compound & symmetry & case & theory & remark & result & experiment \\
\hline
SrPbTi2O6 & P4/mmm & +2% biaxial strain in the (001) plane & HSE03 & - & theoretical electronic band gap 3.0 eV & Pb0.5Sr0.5TiO3 (alloy): optical gap 3.55 eV (film) \\
orthorhombic HfNbTi$_2$Si$_4$ & Pmmm, No. 47 & - & DFT (PBEsol) & - & electronic density of states near the Fermi level (within about 0.2 eV) 0.569 states/eV per atom & - \\
monoclinic In$_4$GaAlP$_6$ & Cm, No. 8 & - & PET-MAD-S 1.6 (machine-learned potential) & - & lowest zone-centre optic mode frequency (negative when imaginary) 55.70 cm-1 & - \\
Zr2Fe3Ga & P63/mmc & +0.8% biaxial strain in the (10-10) plane & DFT (PBEsol) & - & atomic volume 14 Å³/atom & - \\
trigonal Sn$_3$C$_2$Ge & P3m1, No. 156 & - & AM05 & doubtful: it includes the strain energy of another functional's geometry & E$_f$ 0.8 eV/atom & - \\
trigonal Ga$_2$SbAs & P3m1, No. 156 & (0001)-plane biaxial strain: +3% & DFT (PBE) & - & atomic volume 28 Å³/atom & - \\
GaSbSe$_3$ & - & nanosheet, both in-plane lattice constants changed by +2% & DFT-LDA & doubtful & electronic density of states near the Fermi level (within about 0.2 eV) 0.255 states/eV per atom & - \\
hexagonal CsCl & P6$_3$/mmc, No. 194 & - & RPBE+D3 & - & theoretical minimum direct band gap 4.647 eV & CsCl (Pm-3m): band gap 8.3 eV \\